Simulation summary

CdHgSeTe in P3m1 (ε_[0001] = -1.5%, uniaxial) was studied in DFT-PBEsol, where its minimum optical phonon frequency ω_min at the Γ point (imaginary modes negative) equals 24.31 cm-1.
In the lab, BaS (Fm-3m) shows a volume of 32.58 Å³/atom (diffraction). BaS in F-43m was studied in vdW-DF-cx, where its average volume per atom equals 42.6 Å^3/atom.
InB3Al2N6 in P3m1 was studied in SevenNet-0 (machine-learned potential), where its second-order elastic constant C44 equals 71.67 GPa, its ν (Hill average) equals 0.324, its polycrystalline longitudinal elastic wave velocity vl equals 8.219 km s⁻¹, its isotropic aggregate VS equals 4.195 km s⁻¹ and its θD^el equals 673.5 K.
Ir3Pt in Pm-3m was studied in MACE-MPA-0 (machine-learned potential), where its average volume per atom equals 14.6 Å^3/atom.